DFT results

magnesium cadmium zinc telluride (MgCd₂ZnTe₄) in Cm (uniaxial [001] strain of +1%) was studied in HSE06@PBE, where its calculated smallest direct gap equals 1.704 eV.
H2 Na2 O1 Se1 in Pm (lattice fixed to that of Na₂H₂OS) was studied in HSE06@PBE, where its calculated smallest direct gap equals 3.982 eV.
Within DFT-PBE, TaNbO5 in Pm is found to have a calculated smallest direct gap of 2.395 eV.
Within DFT-PBE, Cs1 F1 La1 N1 in R3m (uniaxial [112̄0] strain of -1.5%) is found to have a calculated smallest direct gap of 1.490 eV.
Within GW (G0W0@PBEsol), InAlP2 in P3m1 (on the lattice of InAlAs2) is found to have a calculated smallest direct gap of 1.548 eV. In the lab, Al0.5In0.5P (alloy, F-43m) shows a smallest direct gap of 2.69 eV (film, 5 K).
Within HSE06@PBE, wurtzite beryllium sulfide in P6₃mc is found to have a calculated smallest direct gap of 6.214 eV.
Within DFT-HSE06, cesium palladium iodide (Cs₂PdI₆) in Fm3̄m (uniaxial [110] strain of +1%) is found to have a calculated smallest direct gap of 0.510 eV.
ordered NaBr₀.₇₅Cl₀.₂₅ in Pm3̄m was studied in DFT-HSE06, where its calculated smallest direct gap equals 5.507 eV.
germanium diselenide in P6₂22 was studied in HSE03, where its calculated smallest direct gap equals 0.699 eV. In the lab, GeSe2 (P21/c) shows a band gap of 2.5 eV (crystalline).
barium aluminum tin oxide (BaAl₂SnO₆) in R32 (at 6 GPa) was studied in HSE06@PBE, where its calculated smallest direct gap equals 1.658 eV.
A sheet of CdBrI (+0.8% biaxial strain in its plane) was studied in DFT-r2SCAN, where its calculated smallest direct gap equals 3.137 eV.
B1 sodium chloride was studied in DFT-PBEsol, where its calculated smallest direct gap equals 5.020 eV. As measured, NaCl (Fm-3m) has a band gap of 8.75 eV (rock salt, mostly low-temperature values).
scandium gallium oxide (ScGaO₃) in P6₃/mmc (under biaxial strain of +2.4% in the (112̄0) plane) was studied in GW (G0W0@PBE), where its calculated smallest direct gap equals 4.486 eV.
yttrium scandium gallium nitride (YScGaN₃) in P3m1 (lattice fixed to that of YScInN₃) was studied in DFT-HSE06, where its calculated smallest direct gap equals 2.901 eV.
ordered Sn₀.₅Si₀.₅O₂ in P2₁ (under biaxial strain of -0.5% in the (010) plane) was studied in DFT-PBEsol, where its calculated smallest direct gap equals 2.576 eV.
Within DFT-r2SCAN, ordered Sn₀.₂₅Si₀.₂₅Ge₀.₅ in P4̄m2 (under biaxial strain of -1% in the (001) plane) is found to have a calculated smallest direct gap of 0.426 eV.
Pb4 Se1 Te5 Zn2 in Pm (under biaxial strain of -2.4% in the (010) plane) was studied in HSE06@PBE, where its calculated smallest direct gap equals 1.327 eV.
SnGe2Te3 in Cm (-3% biaxial strain in the (100) plane, other dimensions held) was studied in HSE06@PBE, where its calculated smallest direct gap equals 0.209 eV.
Within rVV10, cadmium tin sulfide (CdSn₅S₆) in Pm (under biaxial strain of +0.75% in the (010) plane) is found to have a calculated smallest direct gap of 0.840 eV.
Within PBE0@PBE, sodium tin lead iodide (Na₂SnPbI₆) in P4/mmm is found to have a calculated smallest direct gap of 1.570 eV.
C2 Si1 Zr1 in P6₃mc was studied in GLLB-SC, where its calculated smallest direct gap equals 1.867 eV.
zinc blende Si₀.₅Ge₀.₅ in F4̄3m ((110)-plane biaxial strain: +1.6%, cell clamped out of plane) was studied in GW (G0W0@PBE), where its calculated smallest direct gap equals 2.115 eV.
Mo4 S3 Se4 Te1 in Pm (uniaxial [010] strain of +1%) was studied in GFN1-xTB (tight binding) (remark: doubtful: it relaxed to a cell whose proportions differ from the given one's by over 8%), where its calculated smallest direct gap equals 1.160 eV.
baddeleyite-type TaNO was studied in PBE0@PBE, where its calculated smallest direct gap equals 4.195 eV. Measurements on it find a smallest direct gap of 2.67 eV (powder, optical).